crystal  space group  system  functional  remark  result  measured
RbInO2  R-3m  -  an optimally tuned hybrid (PBE-based, with a spin-orbit correction)  -  calculated smallest vertical gap minus fundamental gap at the optimally tuned hybrid level 0.18 eV  -
Tl2SrTa2O7  C2/m  -  r2SCAN+rVV10  -  compression modulus 92 GPa  -
NaV2F6  P-31m  -  r2SCAN+rVV10  the magnetic order is undecided  magnetization M 0.56 μB per atom  -
LuTaN  P4/nmm  non-spin-polarized  r2SCAN  -  enthalpy of formation -1.33 eV/atom  -
Cs2HfF6  P-3m1  -  PBE  -  cell volume per atom 21.1 Å3/atom  volume 19.65 Å³/atom (diffraction)
NbMn2Co4Si  P4/mmm  -  r2SCAN  -  density of states at the Fermi energy 0.26 per eV per atom  -
Pb2Fe(CN)6  P-3  compare: mixture  PBE  -  volume per atom (PBE) 17.60 Å3/atom; GGA-PBE formation energy E_form 0.200 eV/atom  -
Sm4Bi3  I-43d  -  r2SCAN  4f levels left out  calculated energy gap 0.00 eV  -